stannite Cu2FeS4Sn by r2SCAN → density 4.53 g/cm³, energy above competing phases 20 meV/atom, cohesive energy 3.92 eV/atom [measured: density = 4.4 g/cm³ (stannite, mineral specific gravity)]
LaNiO4Sr (No. 107) by r²SCAN+rVV10 → formation energy -2.72 eV per atom
F6NiRb2 (No. 225) by r2SCAN → volume 16.5 Å³ per atom [measured: volume = 16.83 Å³/atom (diffraction)]
BaO4W (No. 121) by r2SCAN → shear modulus 12.7 GPa, Young's modulus 35 GPa
K2LiScBr6 (Fm-3m) by r²SCAN+rVV10 → volume 29.4 Å³ per atom
Al4Ir2Mn (No. 141) by r2SCAN → density 8.71 g/cm³, energy above competing phases 22 meV/atom, cohesive energy 5.38 eV/atom, states at Fermi level 0.39 per eV per atom
Li2C2O4 (P21/c) by HSE06 → theoretical least direct gap 5.25 eV
PtSSi (No. 29) by HSE06 → theoretical band gap 1.84 eV
AuKTe (No. 194) by r2SCAN → Bader charge of Au -0.44 e
Cl4LiOTa (No. 82) by HSE06 → theoretical least direct gap 4.23 eV
F12Li2Ni3 (No. 35), element: Li, temperature: 600, vacancies: 2 by PET-OMat, by classical dynamics → activation energy of Li's diffusion with 2% of its sites empty, in dynamics under a universal potential 0.26 eV
AlCuRb4Te4 (No. 23) by HSE06 → theoretical band gap 2.78 eV